r²SCAN predicts that Ni3SnN [Pm-3m] (+3% biaxial strain parallel to (111), zero out-of-plane strain) (remark: without LO-TO splitting) has a highest phonon wavenumber at q = 0 (without LO–TO splitting) of 436 1/cm. PET-OMAD-S (machine-learned potential) predicts that Ti3Au2Ga [P4/mmm] (remark: without LO-TO splitting) has a highest phonon wavenumber at q = 0 (without LO–TO splitting) of 261 1/cm. MACE-MPA-0+D3(BJ) (machine-learned potential) predicts that AgAlS2 [P3m1] (remark: without LO-TO splitting) has a highest phonon wavenumber at q = 0 (without LO–TO splitting) of 410 1/cm. MACE-MPA-0 (machine-learned potential) predicts that Au2SnSb [R-3m] (remark: without LO-TO splitting) has a highest phonon wavenumber at q = 0 (without LO–TO splitting) of 94 1/cm. optB88-vdW predicts that LiGaSeS [I212121] ((001)-plane biaxial strain: +1.5%) (remark: without LO-TO splitting) has a highest phonon wavenumber at q = 0 (without LO–TO splitting) of 364 1/cm. PET-OMat-S (machine-learned potential) predicts that Zr2Co [I4/mcm] (remark: without LO-TO splitting) has a highest phonon wavenumber at q = 0 (without LO–TO splitting) of 197 1/cm. r²SCAN gives Be4CdS5 [I-4m2] (remark: without LO-TO splitting) a highest phonon wavenumber at q = 0 (without LO–TO splitting) of 635 1/cm. GGA-PBEsol predicts that 33R-SiC ((11-20)-plane biaxial strain: +0.5%) (remark: without LO-TO splitting) has a highest phonon wavenumber at q = 0 (without LO–TO splitting) of 933 1/cm. Measurements on unstrained SiC (3-layer polytype, F-43m) find a highest zone-centre phonon of 795 cm⁻¹ (Raman). PET-OMAD-S (machine-learned potential) gives AuIrSe2 [R-3m] (remark: without LO-TO splitting) a highest phonon wavenumber at q = 0 (without LO–TO splitting) of 282 1/cm. PET-MAD-S 1.6+D3(BJ) (machine-learned potential) predicts that ordered Ga0.875Al0.125S [P3m1] (uniaxial [11-20] strain of -0.5%) (remark: without LO-TO splitting) has a highest phonon wavenumber at q = 0 (without LO–TO splitting) of 447 1/cm. r²SCAN gives BaSrZnWO6 [F-43m] (remark: without LO-TO splitting) a highest phonon wavenumber at q = 0 (without LO–TO splitting) of 841 1/cm. LDA predicts that ordered MgSe0.5Te0.5 [R-3m] (remark: without LO-TO splitting) has a highest phonon wavenumber at q = 0 (without LO–TO splitting) of 308 1/cm. HSE predicts that Nb3Ru [Fm-3m] (at 10 GPa) (remark: without LO-TO splitting) has a highest phonon wavenumber at q = 0 (without LO–TO splitting) of 251 1/cm. GGA-PBEsol predicts that Zr2MoRh [Fm-3m] (remark: without LO-TO splitting) has a highest phonon wavenumber at q = 0 (without LO–TO splitting) of 210 1/cm. PET-OMat-S (machine-learned potential) predicts that ordered TiCuSiAs0.5P0.5 [P4mm] (remark: without LO-TO splitting) has a highest phonon wavenumber at q = 0 (without LO–TO splitting) of 338 1/cm. GGA-PBEsol predicts that ordered In0.4Ga0.6P0.4As0.6 [R3m] (remark: without LO-TO splitting) has a highest phonon wavenumber at q = 0 (without LO–TO splitting) of 352 1/cm. HSE predicts that NbTiSi [I4/mmm] (fixed HfTiSi cell) (remark: without LO-TO splitting) has a highest phonon wavenumber at q = 0 (without LO–TO splitting) of 363 1/cm. HSE12 gives VRh3 [Pm-3m] (remark: without LO-TO splitting) a highest phonon wavenumber at q = 0 (without LO–TO splitting) of 253 1/cm. GGA-PBEsol gives Cu2AlBS4 [I-4] (-0.8% biaxial strain in the (001) plane) (remark: without LO-TO splitting) a highest phonon wavenumber at q = 0 (without LO–TO splitting) of 625 1/cm. SevenNet-l3i5 (machine-learned potential) gives TiNbRh4Al2 [Pmm2] (remark: without LO-TO splitting) a highest phonon wavenumber at q = 0 (without LO–TO splitting) of 328 1/cm. GGA-PBEsol predicts that ordered Ga0.75Al0.25P0.75Sb0.25 [R3m] (fixed Ga3AlAs3Sb cell) (remark: without LO-TO splitting) has a highest phonon wavenumber at q = 0 (without LO–TO splitting) of 361 1/cm. HSE06+D3 gives SeS [P1] (+3% biaxial strain in the (010) plane) (remark: without LO-TO splitting) a highest phonon wavenumber at q = 0 (without LO–TO splitting) of 462 1/cm. HSE predicts that YNi2Ga [R-3m] (remark: without LO-TO splitting) has a highest phonon wavenumber at q = 0 (without LO–TO splitting) of 248 1/cm. r²SCAN predicts that SnSTe [F-43m] (remark: without LO-TO splitting) has a highest phonon wavenumber at q = 0 (without LO–TO splitting) of 299 1/cm.